Calculated properties

Task: estimate the r2SCAN+U result for Mn15AlO24 (space group R-3).
Answer: atomic volume 10.5 A^3/atom

Q: What does DFT (r2SCAN) give for V2Fe3IrBe2 (space group #224)?
A: The atomic volume is 10.8 A^3/atom.

Q: What does r2SCAN+rVV10 give for LaScOSe2 (space group #62)?
A: The atomic volume is 20.9 A^3/atom.

Q: What does HSE06+D3 give for 1T-Gd2CBr2?
A: The atomic volume is 23.5 A^3/atom.

Task: estimate the DFT (r2SCAN) result for BeF2 (space group #71).
Answer: atomic volume 19.6 A^3/atom
Measurements on BeF2 (P6222) find a volume of 12.43 Å³/atom (diffraction).

Task: estimate the DFT (PBE) result for K3WP3 (space group #12).
Answer: atomic volume 31.7 A^3/atom

Task: estimate the r2SCAN+rVV10 result for La2Os2I (space group #194).
Answer: atomic volume 28.6 A^3/atom

Task: estimate the DFT (r2SCAN) result for Mg2ZnN2 (space group #166).
Answer: atomic volume 13.7 A^3/atom

Q: What does r2SCAN+rVV10 give for CsVMnAs2 (space group #66)?
A: The atomic volume is 25.9 A^3/atom.

Q: What does DFT (r2SCAN) give for Li3ScO2(N3)2 (space group #12)?
A: The atomic volume is 10.2 A^3/atom.

Q: What does vdW-DF3-opt2 give for KPdO (space group #67)?
A: The atomic volume is 17.4 A^3/atom.

Task: estimate the HSEsol result for Na2CdGeS4 (space group #82).
Answer: atomic volume 24.4 A^3/atom

Task: estimate the DFT (r2SCAN) result for Ta3Ni5 (space group #123).
Answer: atomic volume 13.3 A^3/atom

Task: estimate the r2SCAN+rVV10 result for Al2SnSiSe6 (space group #1).
Answer: atomic volume 26.8 A^3/atom

Task: estimate the r2SCAN+rVV10 result for RbReNCl5 (space group P-1).
Answer: atomic volume 24.6 A^3/atom

Q: What does DFT (PBE) give for marcasite-type RuTe2?
A: The atomic volume is 23.4 A^3/atom.
As measured, RuTe2 (Pnnm) has a volume of 22.66 Å³/atom (diffraction).

Task: estimate the DFT (r2SCAN) result for β-MoB2 (space group R-3m).
Answer: atomic volume 9.1 A^3/atom
In experiments on MoB2 (P6/mmm), the volume is 8.14 Å³/atom (diffraction).

Q: What does r2SCAN+rVV10 give for La2O3Te (space group #71)?
A: The atomic volume is 18.5 A^3/atom.

Q: What does r2SCAN+rVV10 give for PbMgP2Se6 (space group #146)?
A: The atomic volume is 26.1 A^3/atom.

Q: What does DFT (PBE) give for perovskite-type CeRh3B?
A: The atomic volume is 15.2 A^3/atom.
Experimentally, CeRh3B (Pm-3m) has a volume of 14.56 Å³/atom (diffraction).

Task: estimate the DFT (r2SCAN) result for La2PtSi2 (space group #71).
Answer: atomic volume 23.1 A^3/atom

Task: estimate the DFT (r2SCAN) result for K2PdTe2 (space group #36).
Answer: atomic volume 33.8 A^3/atom

Q: What does DFT (r2SCAN) give for CrVMoO6 (space group #102)?
A: The atomic volume is 10.3 A^3/atom.

Q: What does DFT (r2SCAN) give for L12 Ni3Pd?
A: The atomic volume is 11.7 A^3/atom.

Q: What does HSEsol give for NaAu3Te2 (space group #164)?
A: The atomic volume is 30.1 A^3/atom.

Task: estimate the DFT (PBE) result for SiO2 (space group #14).
Answer: atomic volume 7.9 A^3/atom
Experimentally, SiO2 (P3221) has a volume of 12.56 Å³/atom (diffraction).

Q: What does hybrid DFT (HSE06) give for KCO2F (space group #8)?
A: The atomic volume is 16.3 A^3/atom.

Task: estimate the r2SCAN+D4 result for SbTe (space group P-3m1).
Answer: atomic volume 32.7 A^3/atom

Q: What does DFT (r2SCAN) give for Pt (space group #225)?
A: The atomic volume is 15.3 A^3/atom.
In experiments on it, the volume is 15.08 Å³/atom (diffraction).

Q: What does DFT (PBE) give for K2AuSb (space group #63)?
A: The atomic volume is 35.1 A^3/atom.

Task: estimate the DFT (PBEsol) result for PaN2 (space group #164).
Answer: atomic volume 13.3 A^3/atom

Q: What does HSEsol give for K2AgAs (space group #63)?
A: The atomic volume is 29.2 A^3/atom.
Experimentally, K2AgAs (C2221) has a volume of 29.86 Å³/atom (diffraction).